ordered Sc₀.₅Al₀.₅N (#166); DFT-PBEsol (remark: without LO-TO splitting); highest-frequency Γ mode without LO–TO splitting 681 cm^-1
hcp Cd (#194); DFT-PBE; in-plane ρ0 × λ (⊥ c) 12.40 10⁻¹⁶ Ω m²; (ρλ)_c 12.38 10⁻¹⁶ Ω m²
α-Sn (#227), +0.5% biaxial strain in the (001) plane; DFT-r2SCAN; average volume per atom 35.6 A^3/atom [expt.: unstrained Sn (Fd-3m): volume 34.19 Å³/atom (diffraction)]
rutile GeO₂ (#136), +3% biaxial strain in the (100) plane; DFT-PBE; computed band gap Eg 1.22 eV [expt.: unstrained GeO2 (rutile, P42/mnm): band gap 4.6 eV]
BaSe (#225), on the lattice of BaS; GLLB-SC; computed band gap Eg 3.66 eV [expt.: unstrained BaSe (NaCl type, Fm-3m): band gap 3.42 eV (single crystal, 2 K, indirect, X conduction band to Γ valence band)]
α-LaC₂, at 4 GPa; PET-OMat-S (machine-learned potential) (remark: without LO-TO splitting); highest-frequency Γ mode without LO–TO splitting 1658 cm^-1
Mg₂BaSb₂ (#164); DFT-PBEsol; a-axis length 4.762 angstrom; unit cell dimension c 8.058 angstrom; density 4.506 g/cm3; average nearest-neighbor distance 3.008 angstrom; shortest center-to-vertex distance in the Ba coordination polyhedron 3.480 angstrom; maximum first-shell Ba–neighbour separation r_max 3.480 angstrom [expt.: a = 4.77, c = 8.1 Å (diffraction), density 4.47 g/cm³ (Al2CaSi2 type, X-ray density)]
AlB2-type YB₂, -1% uniaxial strain along [11-20]; DFT-r2SCAN (remark: without LO-TO splitting); highest-frequency Γ mode without LO–TO splitting 635 cm^-1
YAlN2 (P3m1), +2% biaxial strain in the (0001) plane, other dimensions held; DFT (LDA); harmonic mean of the directional hole effective masses 2.842 m_0; elastic strain energy 9.713 meV per atom; average in-plane stress (tensile positive) 5.676 GPa
berndtite (SnS₂) (#164), +1% biaxial strain in the (0001) plane; PBE+D3(BJ) (remark: doubtful); ε⊥ (normal to the (0001) plane) -0.754 %
CrB-type CaSi; DFT-PBEsol; mean density of states in a window of roughly ±0.2 eV centred on EF 0.462 states/eV per atom; Drude ħω_p (rms average over x, y and z) 3.035 eV; mean ρ0 × λ over crystal directions 23.99 10⁻¹⁶ Ω m²
AlGaScN₃ (#156); DFT-PBEsol; harmonic mean of the directional hole effective masses 0.669 m_0; G_Hill 142.5 GPa; polycrystalline Young's modulus (Hill) 354.7 GPa; C11 469.1 GPa; C12 131.7 GPa
TlBiS2 (R-3m), at 4 GPa; PET-OMAD-S (machine-learned potential); average volume per atom 24.1 A^3/atom [expt.: TlBiS2 (R-3m) at ambient pressure: volume 26.59 Å³/atom (295 K, diffraction)]
CoTe (#194); DFT-r2SCAN; electrical resistivity at 300 K 20.6 μΩ-cm
Sc2BGe2 (I4/mmm); DFT-r2SCAN; average volume per atom 19.3 A^3/atom
face-centered cubic Pd; PET-OMAD-S (machine-learned potential); G_Hill 32.33 GPa; polycrystalline Young's modulus (Hill) 92.18 GPa; C11 219.8 GPa; C12 198.9 GPa; C44 65.59 GPa; Voigt-Reuss-Hill Poisson ratio ν_VRH 0.425 [expt.: shear modulus 43 GPa (polycrystal, 298 K, coarse-grained, ultrasonic), Young's modulus 123 GPa (polycrystal, conventional grain size), C11 226.2 GPa (280 K), C12 173 GPa (single crystal, 298 K), C44 71.73 GPa (single crystal, 300 K), Poisson's ratio 0.39 (polycrystal, 295 K)]
ordered Sn₀.₅Si₀.₅O₂ (#82), on the lattice of GeSiO4; mBJ; computed band gap Eg 5.49 eV
rock-salt LaS (#225), +3% biaxial strain in the (001) plane; PBE+D3(BJ); mean density of states in a window of roughly ±0.2 eV centred on EF 0.611 states/eV per atom; mean Fermi speed 6.497 10⁵ m/s; elastic strain energy 28.39 meV per atom; average in-plane stress (tensile positive) 5.820 GPa
Ca3PCl3 (Pm-3m); PET-MAD-S 1.6+D3(BJ) (machine-learned potential); average volume per atom 25.8 A^3/atom [expt.: volume 26.22 Å³/atom (diffraction)]
hexagonal ReB₂ (#194), +0.5% uniaxial strain along [0001]; DFT-r2SCAN; mean density of states in a window of roughly ±0.2 eV centred on EF 0.201 states/eV per atom; elastic strain energy 0.727 meV per atom; longitudinal stress in uniaxial tension (+) or compression (−) 5.220 GPa
MoP (#187), +0.8% uniaxial strain along [0001]; PET-OMAD-S (machine-learned potential); elastic strain energy 0.769 meV per atom; longitudinal stress in uniaxial tension (+) or compression (−) 2.158 GPa
ZnBeS₂ (#186); DFT-PBEsol; computed minimum vertical band gap 3.158 eV
GaPt₂Sc (#225); DFT-PBEsol; computed band gap Eg 0.00 eV
ordered Ta₀.₂₅Nb₀.₇₅ (#123); DFT-r2SCAN; bulk modulus B 183 GPa